Simulation summary

When RbNa2 (Imma) is calculated with r²SCAN, the phonon-limited resistivity at room temperature along the most conductive direction (r2SCAN) is 17.62 μΩ cm, the resistivity ratio of the least conductive to the most conductive direction at the r2SCAN level is 1.21, the phonon-limited resistivity at 77 K from the Ziman formula (r2SCAN) is 4.52 μΩ cm, the phonon-limited temperature coefficient of resistivity α (r2SCAN, 300 K) is 0.339 % per K, the r2SCAN Drude scattering time τ at room temperature is 20.7 fs and the unscreened plasma frequency ω<sub>p</sub> from the r²SCAN functional is 3.45 eV. We ran r²SCAN on epsilon-VO(PO4) (Cc) and found that its mean atomic volume is 11.7 Å³/atom. In experiments on VO(PO4) (Pnma), the volume is 11.87 Å³/atom (diffraction). We ran r²SCAN on LiGeBr3 (P1) and found that its calculated direct band gap is 2.85 eV. We ran PBEsol, quasi-harmonic to first order on C3 Sc1 Zr2 (No. 164) and found that its average linear thermal expansion coefficient at room temperature (PBEsol) is 6.3 ppm/K, its average linear thermal expansion coefficient from 300 to 1000 K calculated with PBEsol is 7.6 ppm/K, its Grüneisen γ (PBEsol, 300 K) is 1.51 and its (∂P/∂T)_V at room temperature from PBEsol is 3.82 MPa/K. We ran r2SCAN+rVV10, from the optical spectrum on Ag1 Cl4 Cs2 (No. 139) and found that its conduction-electron plasma energy is 1.78 eV. When AcGaSiH (P3m1) is calculated with r²SCAN, the volumetric mass density is 7.13 g/cm^3, the energy relative to the most stable decomposition products is 63 meV atom⁻¹, the E<sub>coh</sub> is 3.88 eV atom⁻¹ and the density of states at the Fermi level is 0.39 per eV per atom. We ran r²SCAN on Cd1 H1 Sb1 Sr1 (No. 129) and found that its mean atomic volume is 23.4 Å³/atom. When Ag1 Br4 Cl2 Cs2 Ge1 (No. 123) is calculated with r2SCAN+rVV10, the mean atomic volume is 30.1 Å³/atom. When Ag1 Bi1 Br6 Na2 (No. 146) is calculated with HSE06, the calculated band gap is 3.27 eV. We ran r²SCAN on Br2 Li5 N1 (No. 71) and found that its mean atomic volume is 17.2 Å³/atom. When γ-K<sub>2</sub>CO<sub>3</sub> is calculated with r²SCAN, the mean atomic volume is 15.5 Å³/atom. Experimentally, it has a volume of 15.71 Å³/atom (diffraction). When LiSnI3 (R-3) is calculated with optB86b-vdW, the total magnetic moment per atom is 0.00 μB per atom. When delafossite AgTaN2 (R-3m) is calculated with HSE06+D3, the calculated direct band gap is 2.05 eV, the volumetric mass density is 10.07 g/cm^3 and the energy relative to the most stable decomposition products is 278 meV atom⁻¹. When α-GeTe is calculated with r2SCAN+rVV10, the static k value is 82.5. When Ni2TiAl (Fm-3m) is calculated with r²SCAN, the phonon-limited resistivity at room temperature along the most conductive direction (r2SCAN) is 41.94 μΩ cm, the resistivity ratio of the least conductive to the most conductive direction at the r2SCAN level is 1, the phonon-limited resistivity at 77 K from the Ziman formula (r2SCAN) is 7.60 μΩ cm, the phonon-limited temperature coefficient of resistivity α (r2SCAN, 300 K) is 0.35 % per K, the r2SCAN Drude scattering time τ at room temperature is 6.2 fs and the unscreened plasma frequency ω<sub>p</sub> from the r²SCAN functional is 4.35 eV. When Rh3 Y1 Zn2 (No. 65) is calculated with r²SCAN (remark: the magnetic order is undecided), the total magnetic moment per atom is 0.12 μB per atom.